DFT results

| Crystal | Space group | lab value | Theory | Result |
|---|---|---|---|---|
| 1T-nickel ditelluride | - | a = 3.843 Å (CdI2 type, X-ray powder diffraction) | r2SCAN+rVV10 | lattice constant a 3.850 Å; lattice constant c 5.288 Å |
| monoclinic Li2ZrO3 | C2/c | a = 5.427, b = 9.031, c = 5.423 Å (powder X-ray diffraction, on the paper's own axes) | DFT (LDA) | lattice constant a 5.229 Å; lattice constant b 8.936 Å; lattice constant c 5.296 Å; cell angle β 111.06 degrees |
| HfAu3 | Pmmn | - | PBE+D3 | lattice constant a 4.803 Å; lattice constant b 6.015 Å; lattice constant c 4.914 Å |
| D03 Fe3Ga | Fm-3m | a = 5.812 Å | r2SCAN+rVV10 | lattice constant a 5.772 Å |
| Li2In2SiSe6 | Cc | a = 12.621, b = 7.379, c = 12.58 Å (single crystal, 296 K, single-crystal diffraction, on the paper's own axes) | revPBE | lattice constant a 13.044 Å; lattice constant b 7.683 Å; lattice constant c 12.988 Å; cell angle β 109.49 degrees |
| alpha-hafnium | - | a = 3.195, c = 5.051 Å (hcp) | optB86b-vdW | lattice constant a 3.171 Å; lattice constant c 5.017 Å |
| HfMo2 | Fd-3m | a = 7.56 Å (C15 Cu2Mg type) | r2SCAN0 | lattice constant a 7.522 Å |
| CsSmGeSe4 | P212121 | a = 6.707, b = 7.067, c = 18.334 Å (298 K, diffraction, on the paper's own axes) | MS2 | lattice constant a 6.784 Å; lattice constant b 7.109 Å; lattice constant c 18.545 Å |
| β-AgI | P63mc | a = 4.592, c = 7.51 Å (wurtzite) | vdW-DF2 | lattice constant a 4.832 Å; lattice constant c 7.952 Å |
| KGaSnSe4 | I222 | - | RPBE | lattice constant a 6.616 Å; lattice constant b 9.060 Å; lattice constant c 8.972 Å |
| baddeleyite-type hafnium oxide | - | a = 5.117, b = 5.175, c = 5.291 Å (on the paper's own axes) | vdW-DF3-opt2 | lattice constant a 5.109 Å; lattice constant b 5.199 Å; lattice constant c 5.280 Å; cell angle β 99.41 degrees |
| Be3Mn4Si3O12S | P-43n | a = 8.25 Å (helvine) | r2SCAN+D4 | lattice constant a 8.235 Å |
| spinel LiTi2O4 | - | a = 8.405 Å (spinel, 300 K) | vdW-DF2 | lattice constant a 8.556 Å |
| inverse spinel magnesium indium sulfide | Imma | - | r2SCAN+rVV10 | lattice constant a 7.637 Å; lattice constant b 7.549 Å; lattice constant c 10.694 Å |
| Na2Ti2As2O | I4/mmm | a = 4.081, c = 15.331 Å (anti-K2NiF4 type, 310 K, powder neutron diffraction) | hybrid DFT (HSE06) | lattice constant a 4.057 Å; lattice constant c 15.267 Å |
| anosovite-type tantalum(V) nitride | - | a = 3.886, b = 10.212, c = 10.262 Å (diffraction, on the paper's own axes) | optB86b-vdW | lattice constant a 3.891 Å; lattice constant b 10.271 Å; lattice constant c 10.291 Å |
| Heusler Ru2HfSn | - | - | revPBE | lattice constant a 6.476 Å |
| smithsonite (ZnCO3) | R-3c | a = 4.66, c = 14.99 Å (smithsonite) | rev-vdW-DF2 | lattice constant a 4.686 Å; lattice constant c 14.987 Å |
| full-Heusler Cu2MnIn | - | a = 6.217 Å (diffraction) | optB86b-vdW | lattice constant a 6.147 Å |
| YB4 (yttrium tetraboride) | P4/mbm | a = 7.111, c = 4.017 Å | vdW-DF-cx | lattice constant a 7.093 Å; lattice constant c 4.006 Å |
| RbPb2Br5 | I4/mcm | a = 8.43, c = 14.5 Å (K3_4) | vdW-DF2 | lattice constant a 8.783 Å; lattice constant c 14.806 Å |
| alpha-dysprosium(III) sulfide | - | a = 7.284, b = 3.881, c = 15.143 Å (diffraction, on the paper's own axes) | r2SCAN+D4 | lattice constant a 7.270 Å; lattice constant b 3.866 Å; lattice constant c 15.111 Å |
| YRh2 | Fd-3m | a = 7.488 Å (diffraction) | r2SCANh | lattice constant a 7.476 Å |
| InSb2Se4Br | C2/m | a = 20.772, b = 4.002, c = 11.939 Å (293 K, X-ray diffraction, on the paper's own axes) | PBE+D3 | lattice constant a 20.692 Å; lattice constant b 4.011 Å; lattice constant c 11.851 Å; cell angle β 118.46 degrees |
| FeBr2 | P-3m1 | a = 3.772 Å (CdI2 type) | optB86b-vdW | lattice constant a 3.671 Å; lattice constant c 6.189 Å |
| fcc Ca | Fm-3m | a = 5.588 Å (ccp, 298 K, average of several determinations) | OFR2 | lattice constant a 5.501 Å |
| perovskite potassium cobalt fluoride | Pm-3m | a = 4.08 Å (perovskite, cubic or pseudocubic cell) | PBE+D3 | lattice constant a 4.085 Å |
| α-silver orthovanadate | - | a = 10.176, b = 4.978, c = 10.214 Å (single crystal, 100 K, single-crystal X-ray diffraction, on the paper's own axes) | LAK | lattice constant a 10.752 Å; lattice constant b 5.007 Å; lattice constant c 10.377 Å; cell angle β 117.11 degrees |
| α-sodium thiophosphate | - | a = 6.954, c = 7.088 Å (298 K, powder XRD) | OFR2 | lattice constant a 6.862 Å; lattice constant c 7.013 Å |
| BaTi4O9 (barium tetratitanate) | Pmmn | a = 3.794, b = 14.527, c = 6.293 Å (on the paper's own axes) | revPBE | lattice constant a 3.827 Å; lattice constant b 14.775 Å; lattice constant c 6.456 Å |
| RbSn2Br5 | I4/mcm | a = 8.433, c = 14.735 Å (tetragonal, (NH4)Pb2Br5 type, 295 K, neutron powder diffraction) | rVV10 | lattice constant a 8.451 Å; lattice constant c 14.481 Å |
| half-Heusler TiPtSn | - | a = 6.16 Å (diffraction) | RPBE | lattice constant a 6.272 Å |